Simulation summary

[r2SCAN] Pd13Te2 [P-1]: magnetic moment = 0.00 μB/atom
[r2SCAN] TiMnIr2 [Fm-3m, No. 225]: largest atomic moment = 3.94 μB, magnetisation = 0.99 T, size of the spin polarisation at Fermi level = 19 %, lead of parallel spins over the best other order = 63 meV per magnetic atom
[r2SCAN] Mn4Pt10ZnGe (100) [P2/m, No. 10]: surface energy = 1.88 J/m2
[r2SCAN] LiRhGe [P4/nmm, No. 129]: density = 6.05 g/cm³, energy above competing phases = -13 meV/atom, cohesive energy = 4.24 eV/atom, states at Fermi level = 0.20 per eV per atom
[r2SCAN+rVV10] Ca6HfO8 [Fm-3m, No. 225], neutral vacancy on the calcium sublattice (V_{Ca}), Ca-rich limit: formation energy = 9.71 eV
[r2SCAN] Hf2MoHg [P4/mmm, No. 123]: magnetic moment = 0.00 μB/atom
[r2SCAN+U+rVV10] MnWO4 [P2/c]: bulk modulus = 145 GPa [measured: bulk modulus = 131 GPa (single crystal, high-pressure single-crystal diffraction of Macavei and Schulz)]
[HSE06] AgAuS2 [C2/m, No. 12]: calculated least direct gap = 1.24 eV, calculated band gap with spin-orbit coupling = 0.23 eV
[r2SCAN+rVV10] Mg4AgIn7 [C2/m, No. 12]: density = 6.19 g/cm³, energy above competing phases = 42 meV/atom, cohesive energy = 2.49 eV/atom, states at Fermi level = 0.36 per eV per atom
[r2SCAN+rVV10] Tl2Cu2GeSe4 [Fmm2, No. 42]: density = 7.29 g/cm³, energy above competing phases = 23 meV/atom, cohesive energy = 3.42 eV/atom
[HSE06] Mo3ReSb4O4F36 [P1]: calculated least direct gap = 2.56 eV
[r2SCAN+rVV10] B2O3-I: shear modulus = 58 GPa, Young's modulus = 131 GPa [measured: B2O3 (amorphous): Young's modulus = 17.5 GPa; B2O3 (amorphous, glass): shear modulus = 6.7 GPa (ultrasonic)]
[PBEsol] BiInO2 [P63/mmc, No. 194]: bulk modulus = 122 GPa
[G0W0 with spin-orbit coupling] Mg2Cd2Te3Se [C2]: calculated band gap = 2.62 eV
[r2SCAN+rVV10] pyrochlore Ca2Nb2O7: density = 4.45 g/cm³, energy above competing phases = 41 meV/atom, cohesive energy = 6.64 eV/atom [measured: Ca2Nb2O7 (P21): density = 4.39 g/cm³]
[r2SCAN+rVV10] Al5As3Se3 [Cm, No. 8]: bulk modulus = 55 GPa
[r2SCAN+rVV10] LiAlGeTe4 [I-4, No. 82]: magnetic moment = 0.00 μB/atom
[PBEsol] Zr3AlN [Cmcm]: bulk modulus = 143 GPa
[r2SCAN] ZrFeP [Pnma, No. 62], without spin polarization: formation energy = -0.96 eV/atom
[HSE06] Mg7MnTa16O48 [Fmmm, No. 69] (remark: the magnetic order is undecided): largest atomic moment = 4.19 μB, magnetisation = 0.07 T
[HSE06+D3] β-GaSe [P63/mmc]: formation energy = -0.67 eV/atom [measured: GaSe (phase not stated): formation enthalpy = -145 kJ/mol (single crystal, 298.15 K, combustion and synthesis calorimetry)]
[r2SCAN+rVV10] U2Tc [Fmmm, No. 69]: shear modulus = 63 GPa, Young's modulus = 171 GPa
[r2SCAN] TaV2C [C2221], neutral C vacancy: change of the net moment by a vacancy = 0.00 μB
[r2SCAN] Ba2YIrO6 [Fm-3m]: density = 7.42 g/cm³, energy above competing phases = -54 meV/atom, cohesive energy = 5.87 eV/atom, states at Fermi level = 0.30 per eV per atom